DFT results

Ti2Ni2AlBi(110) (I-42d), 6.2 Å thin film by DFT (PBEsol) → computed bandgap energy 0.00 eV
Li3MgO (R-3m) by vdW-DF2 → computed bandgap energy 0.00 eV
MnPdO4 (C2/m) by rVV10 (remark: not the ground state) → computed bandgap energy 0.62 eV
CrIr5 (P4/mmm) by hybrid DFT (HSE06) → computed bandgap energy 0.00 eV
SbP (P-1), sheet, 2 layers by HSE06+D3(BJ) → computed bandgap energy 0.00 eV
Y2Ni2Cu3(100) (C2/m), 8.8 Å thin film by HISS → computed bandgap energy 0.00 eV
PdPb2(100) (I4/mcm), 13.8 Å thin film by DFT (r2SCAN) → computed bandgap energy 0.00 eV; vs measured: bulk PdPb2 (I4/mcm): band gap = 0 eV (a metal, no gap)
Sc3PdO (I4/mcm) by DFT (PBEsol) → computed bandgap energy 0.00 eV